According to PBEsol, monoclinic Nb₂Zr₄CN₅ (Pm) (-2% biaxial strain parallel to (100)) has a density of states within about 0.4 eV of the Fermi energy of 0.331 states/eV per atom, a total energy per atom referenced to zero strain of 15.74 meV/atom and a mean biaxial stress (tension positive) of -10.95 GPa.
According to SCAN, orthorhombic SnHfS₄ (Pmma) has a computed bandgap of 0.5 eV.
According to PBE, tetragonal Cu₁₉Ni₇Co₂ (P4mm) has a net magnetization of 0.1 μB per atom.
At the PBE level, orthorhombic CoPdGeSi (Pmn2₁) shows a heat of formation of -0.4 eV atom⁻¹.
According to PBE0@PBE, orthorhombic AlIn₂P₂As (Imm2) (constrained to the In₂GaP₂As lattice) has a computed minimum direct energy gap of 2.427 eV.
According to PBE, trigonal Bi₂Pb₂Ba (P3̄m1) has a lowest zone-centre optic mode frequency (negative when imaginary) of 32.00 cm^-1.
According to PBE, rhombohedral TiScO₃ (R3̄c) has a heat of formation of -3.0 eV atom⁻¹.
At the PBE0@PBE level, orthorhombic PbBaSi₂O₆ (Amm2) shows a computed bandgap of 4.9 eV.
At the r2SCAN level, TaNb2B2 (P4/mbm) (+1.5% biaxial strain in the (001) plane) shows a strain along the (001) plane normal of -0.862 %.
According to PW91, trigonal RuTiHfN₃ (P3m1) has a computed bandgap of 0.0 eV.
At the PET-OMat-S (machine-learned potential) level, trigonal Cd₃SSeTe (P3m1) shows a heat of formation of -0.5 eV atom⁻¹.
According to rev-vdW-DF2, C (Fd-3m) has a G_VRH of 516.9 GPa, a Hill-averaged Young's modulus of 1110 GPa, a relative energy E_rel (reference: P63/mmc structure) of 42.54 meV/atom, a Poisson's ratio (Hill) of 0.074 and a hardness (Vickers, empirical estimate) of 78.04 GPa. In the lab, it shows a shear modulus of 532.6 GPa (diamond, single crystal, GHz-ultrasonic interferometry), a Young's modulus of 1200 GPa (diamond, 298 K), a Poisson's ratio of 0.07 (diamond, 298 K) and a Vickers hardness of 10000 kgf/mm² (diamond, CVD diamond).
At the WC level, trigonal Ga₃N₂As (P3m1) (+1% biaxial strain parallel to (0001)) shows a density of states within about 0.2 eV of the Fermi energy of 0.110 states/eV per atom.
According to PBE+D3(BJ), monoclinic ReW₃S₄Te₄ (Pm) has a density of states within about 0.4 eV of the Fermi energy of 0.364 states/eV per atom.
At the r2SCAN level, CsCu2Br3 (Cmcm) (-0.5% uniaxial strain along [010]) shows a directionally averaged hole effective mass (harmonic mean) of 2.031 m0, a total energy per atom referenced to zero strain of 0.050 meV/atom and a tension-positive uniaxial stress of -0.046 GPa.
At the MACE-MPA-0+D3(BJ) (machine-learned potential) level, hexagonal ordered LuGa₀.₅Al₀.₅O₃ (P6̄m2) shows a heat of formation of -3.3 eV atom⁻¹.
At the AM05 level, hexagonal Ta₂CaBa₃O₉ (P6₃/mmc) (remark: doubtful: it includes the strain energy of another functional's geometry) shows a heat of formation of -3.2 eV atom⁻¹.
At the SevenNet-0 (machine-learned potential) level, Ba3HfTi2O9 (Pmm2) (+0.8% uniaxial strain along [010]) shows a mean atomic volume of 14 Å³ per atom.
At the PBE+D3 level, MgSiAs2 (Pna21) shows a directionally averaged hole effective mass (harmonic mean) of 0.273 m0.
At the PBE level, orthorhombic TaPb₂BiO₆ (Amm2) shows a lowest zone-centre optic mode frequency (negative when imaginary) of 37.57 cm^-1.
At the PBEsol+D3(BJ) level, trigonal Au₆Cs₄S₅ (P31m) (remark: doubtful: it relaxed to a cell whose proportions differ from the given one's by over 8%) shows a mean atomic volume of 27 Å³ per atom. Experimentally, it has a volume of 32.04 Å³/atom (diffraction).
According to HSE06, monoclinic AlScGaInO₆ (Cm) (5 GPa) has a computed bandgap of 4.5 eV.
At the r2SCAN level, orthorhombic ordered Cd₀.₈Hg₀.₂Te (Imm2) shows an electron effective mass m* of 0.07 m0.
At the PBE level, orthorhombic PbSi₂C₃ (Imm2) (uniaxial [010] strain of +0.8%) shows a lattice parameter a of 3.278 Å, a lattice parameter b of 9.992 Å, a cell length c of 4.692 Å, a density of 6.469 g/cm3, an average nearest-neighbor distance of 1.956 Å and a shortest C–neighbor distance in the first coordination shell of 1.890 Å.
At the PBE level, hexagonal Al₃Ta₃C₅ (P6₃/mmc) (constrained to the Zr₃Al₃C₅ lattice) shows an average nearest-neighbor distance of 2.141 Å and a mean Ta-site bond distance (CN = 6) of 2.361 Å.
According to PBEsol, trigonal Al₂Mo₄CN (P3̄m1) has a density of states within about 0.2 eV of the Fermi energy of 0.790 states/eV per atom.
At the PBEsol level, elpasolite InAgCs₂Cl₆ (under biaxial strain of +4.5% in the (001) plane, other dimensions fixed) shows an electron effective mass m* of 0.35 m0.
At the PW91 level, HfZr2TiO8 (Cm) (at 12 GPa) shows an electron effective mass m* of 0.87 m0.
At the PET-OMAD-S (machine-learned potential) level, orthorhombic ordered CsSnCl₂.₅Br₀.₅ (Cmmm) shows a G_VRH of 9.06 GPa and a Hill-averaged Young's modulus of 24.13 GPa.
According to PBEsol, wurtzite CdS (P63mc) has a mean atomic volume of 25 Å³ per atom. Measurements on CdS (P63mc) find a volume of 25.12 Å³/atom (diffraction).
At the PBE level, a free-standing 2D crystal of BP shows a computed minimum direct energy gap of 0.899 eV.
According to HSE06@PBE, monoclinic ZrGe₃Si₂N₈ (Pm) has a computed bandgap of 3.5 eV.